GeRu [P6_3/mmc], initial structure: NiAs type | MS2 | atomic volume: 15 Å^3/atom
I3InZn [C2/m] | r2SCAN+rVV10 | atomic volume: 38 Å^3/atom
PSF3 [Pmn21], at 6 GPa | r2SCAN+D3(BJ) | atomic volume: 14 Å^3/atom
SiSe2 [P-3m1] | DFT (LDA) | atomic volume: 21 Å^3/atom [expt.: SiSe2 (Ibam): volume = 28.28 Å³/atom (diffraction)]
GeSnC [Fdd2] | PET-OMat-S (machine-learned potential) | atomic volume: 19 Å^3/atom
HgSe2Sn4Te3 [R3m] | PET-OMAD-S (machine-learned potential) | atomic volume: 28 Å^3/atom
Cu2LaLuO5 [Cm] | MACE-MPA-0 (machine-learned potential) | atomic volume: 13 Å^3/atom
Al2LiAgO4 [P-6m2] | SevenNet-l3i5 (machine-learned potential) | atomic volume: 11 Å^3/atom